DFT results

| crystal | method | cell volume per atom [Å^3/atom] | observed |
|---|---|---|---|
| B1 indium mononitride | BLYP | 14.0 | InN (P63mc): volume 15.39 Å³/atom (diffraction) |
| face-centered cubic elemental rhodium | PBEsol | 13.6 | volume 13.75 Å³/atom (diffraction) |